Task: estimate the PET-OMATPES (a learned potential that was trained on r2SCAN), at its own relaxed structure and not DFT's result for scheelite-type WPbO₄.
Answer: volume 15.1 Å³ per atom
When it is measured, the volume is 15.04 Å³/atom (290 K, diffraction).

Task: estimate the revTPSS result for SrN₂O₆ (space group Pa3̄).
Answer: isotropic shear modulus 12.4 GPa, isotropic Young's modulus 32.7 GPa, isotropic Poisson's ratio 0.320, elastic constant C11 40.7 GPa, elastic constant C12 25.1 GPa and elastic constant C13 25.1 GPa
Measurements on SrN2O6 (Pa-3) find a shear modulus of 11.5 GPa (293 K, Hill average of single-crystal elastic constants), a Young's modulus of 30.9 GPa (293 K, Hill average of single-crystal elastic constants), a Poisson's ratio of 0.302 (298 K, Hill average of single-crystal elastic constants), a C11 of 42.55 GPa (293 K, ultrasonic) and a C12 of 29.21 GPa (293 K, ultrasonic).

Q: What does BEEF-vdW give for delta-TaN?
A: The volume is 10.8 Å³ per atom.
Measurements on TaN (P6/mmm) find a volume of 11.31 Å³/atom (diffraction).

Q: What does PBE0 give for α-SnS (space group Pnma)?
A: The electronic permittivity is 10.5.
Experimentally, it has an electronic permittivity of 14 (single crystal, along c, 300 K, oscillator fit to polarised far-infrared reflectivity).

Q: What does SCAN give for diamond-cubic Ge?
A: The volume is 22.8 Å³ per atom.
When it is measured, the volume is 22.63 Å³/atom (298 K, diffraction).

Q: What does HSE06 with spin-orbit coupling give for wurtz-stannite ZnCu₂SiS₄ (structure relaxed at the r²SCAN level)?
A: The calculated least direct gap is 2.67 eV.
Experimentally, ZnCu2SiS4 (Pmn21) has a smallest direct gap of 3.32 eV (wurtz-stannite, 300 K).

Q: What does r2SCAN+D3 give for SrIn2O4 (space group Pnma)?
A: The volume is 13.2 Å³ per atom.
In the lab, it shows a volume of 13.10 Å³/atom (diffraction).

Q: What does r2SCAN+D3 give for VMg₂BiO₆ (space group Pnma)?
A: The energy of formation is -2.50 eV per atom.

Q: What does vdW-DF-cx give for LaPdBi (space group F-43m)?
A: The lattice constant a is 6.855 Å.
Experimentally, it has a = 6.82 Å.

Q: What does SCAN give for inyoite (CaB₃O₃(OH)₅·4H₂O) (remark: it relaxed far from the starting structure)?
A: The volume is 8.1 Å³ per atom.

Task: estimate the optB86b-vdW result for orthorhombic ZrCaO₃.
Answer: energy of formation -3.53 eV per atom
Experimentally, ZrCaO3 (Pnma) has a formation enthalpy of -1767 kJ/mol (298 K, Kubaschewski's thermochemical tables).

Task: estimate the DFT (r2SCAN) result for tetragonal BiOI (space group P4/nmm).
Answer: highest phonon at Γ with LO-TO splitting 492 cm⁻¹

Q: What does BEEF-vdW give for A15 V₃Ge (space group Pm3̄n)?
A: The spin moment of V is 0.00 μB.

Q: What does DFT (PBEsol) give for cubic Y2O3 (space group Ia-3)?
A: The volume is 14.7 Å³ per atom.
As measured, it has a volume of 14.90 Å³/atom (295 K, diffraction).

Task: estimate the SCAN result for LiIn (space group Fd-3m).
Answer: lattice constant a 6.788 Å
Measurements on it find a = 6.786 Å.

Task: estimate the DFT (LDA) result for sapphire (Al₂O₃).
Answer: electronic permittivity 3.23
Experimentally, Al2O3 (R-3c) has an electronic permittivity of 3.1 (single crystal, 300 K).